Computed values

Formula  Symmetry  Case  Functional  Remark  Result  lab value
LaNi2Si2  I4/mmm  -  GGA-PBEsol  -  DOS within ~0.2 eV of EF 0.762 states/eV per atom; ħω_p (directional average) 4.622 eV; ab-plane unscreened plasma frequency 4.250 eV; c-axis unscreened plasma energy 5.289 eV; product of resistivity and electron mean free path, averaged over directions 11.06 10⁻¹⁶ Ω m²; ρλ perpendicular to the c-axis 12.06 10⁻¹⁶ Ω m²  -
fluorite-type SiO2  Fm-3m  -  GGA-PBE  -  energy difference ΔE with respect to the P41212 phase 1222 meV/atom  -
germanium selenide  -  two-dimensional structure, +3% biaxial strain in its plane  GGA-PBEsol  -  energy relative to the unstrained structure 12.91 meV/atom; avg. in-plane σ2D (tension > 0) 1.695 N/m  -
Al2Zr5C3  R-3m, no. 166  -  optB88-vdW  doubtful: it includes the strain energy of another functional's geometry  formation energy -0.82 eV/atom  -
PbHgS2  P3m1  -  PET-OMat-S (machine-learned potential)  -  elastic stiffness c11 48.99 GPa; elastic stiffness c12 28.79 GPa; elastic stiffness c13 26.60 GPa; elastic stiffness c33 46.04 GPa; elastic stiffness c44 -7.61 GPa  -
Sn4GeSeTe4  R3m  -  GGA-PBE  -  calculated electronic band gap 0.36 eV  -
RhCo2Pt3  P4/mmm  +1% uniaxial strain along [100], other dimensions held  MACE-MPA-0 (machine-learned potential)  -  energy relative to the unstrained structure 1.760 meV/atom; uniaxial stress (+ tensile, − compressive) 3.934 GPa  -
NiPt3GeSi3  Pm, no. 6  at 4 GPa  SevenNet-l3i5 (machine-learned potential)  -  cell volume per atom 14.6 Å³/atom  -
In5SbSe9  -  two-dimensional structure  HSE06@PBE  -  calculated direct band gap 1.563 eV  -
Sn2Mg5O7  C2/m, no. 12  -  r²SCAN  -  me* 0.39 m_0  -
GeBi2Se2Te2  -  two-dimensional structure  LDA  doubtful  VBM depth below vacuum 5.88 eV  -
orthorhombic copper germanium selenide  -  -1% biaxial strain in the (001) plane  PBE+D3  -  DOS within ~0.2 eV of EF 0.141 states/eV per atom  -
In6Ag4K  P-6m2, no. 187  -  PET-OMAD-S (machine-learned potential)  -  Voigt–Reuss–Hill shear modulus 19.59 GPa; isotropic Young's modulus in the Voigt–Reuss–Hill (VRH) scheme 52.21 GPa; elastic stiffness c11 79.74 GPa; elastic stiffness c12 43.96 GPa; elastic stiffness c13 37.33 GPa; elastic stiffness c33 71.63 GPa  -
zincite (zinc oxide)  -  +5.4% shear strain between [0001] and [11-20]  GGA-PBE  doubtful  average electronic part of the relative permittivity 5.804; n_avg (long-wavelength limit, mean over directions) 2.409  unstrained ZnO (P63mc): electronic permittivity = 3.7 (optical frequencies); unstrained ZnO (zincite, P63mc): refractive index = 2.013 (at 589 nm)
VTiSi4  P2/c, no. 13  -1% uniaxial strain along [100]  r²SCAN  -  lattice parameter along the a axis 5.784 Å; unit-cell edge length b 4.669 Å; lattice parameter c 5.849 Å; density 4.444 g/cm3; mean nearest-neighbor separation 2.472 Å; shortest center-to-vertex distance in the Ti coordination polyhedron 2.524 Å  -
TiFeLa2S6  Fm-3m, no. 225  -  r²SCAN  -  cell volume per atom 19.6 Å³/atom  -
TiVMnNi  P4mm  -  PET-OMat-S (machine-learned potential)  -  bulk modulus 179 GPa  -
InGa3P4  Pm  -  PBE+D3  -  calculated electronic band gap 0.94 eV  -
SnC2O6  C222, no. 21  -  GGA-PBEsol  -  formation energy -0.89 eV/atom  -
CuLi2Cl3  P-3m1, no. 164  -  GGA-PBE  -  me* 0.43 m_0  -
Sn2CTe2  I4/mmm  -  r2SCAN+rVV10  -  DOS within ~0.2 eV of EF 0.351 states/eV per atom  -
anatase (titanium dioxide)  -  +2% uniaxial strain along [001]  GFN1-xTB (tight binding)  -  cell volume per atom 10.3 Å³/atom  unstrained TiO2 (I41/amd): volume = 11.17 Å³/atom (diffraction)
Ca2NH  P-3m1  +4.5% shear strain between [11-20] and [1-100]  GGA-PBE  without LO-TO splitting  ω_max(Γ) 739 cm-1  -
NiPtFe2  Pmmm, no. 47  +1.6% biaxial strain in the (010) plane, other dimensions held  LAK  -  magnetic moment per atom 1.80 μB per atom  -
HfRu2PbO6  P4/mmm, no. 123  -  LDA  -  formation energy -1.62 eV/atom  -
ordered Fe2In0.5Al0.5B2  Cmmm, no. 65  -  AM05  not the ground state; doubtful: it includes the strain energy of another functional's geometry  formation energy -0.28 eV/atom  -
indium sulfide  R-3m, no. 166  -  PET-OMat-S+D3(BJ) (machine-learned potential)  -  min. optical phonon freq. at Γ (imag. as negative) -81.34 cm-1  -
ZrFe2BaO6  R3, no. 146  -  GGA-PBE  -  calculated direct band gap 1.204 eV  -
PtCd4  Ccce  -  LDA  -  cell volume per atom 22.1 Å³/atom  -
ordered GaSe0.5S0.5  -  two-dimensional structure  PBE+D3  doubtful  conduction band minimum below the vacuum level 4.02 eV  -
MoW2Ta2N5  P3m1, no. 156  -  PET-MAD-S 1.6 (machine-learned potential)  without LO-TO splitting  ω_max(Γ) 544 cm-1  -
ordered Na0.5Li0.5BO2  I-4, no. 82  -1.2% uniaxial strain along [110]  PBE+D3(BJ)  doubtful: the cell isn't fully relaxed  hole conductivity effective mass (directional harmonic mean) 3.308 m_0; energy relative to the unstrained structure 0.709 meV/atom; uniaxial stress (+ tensile, − compressive) -2.264 GPa  -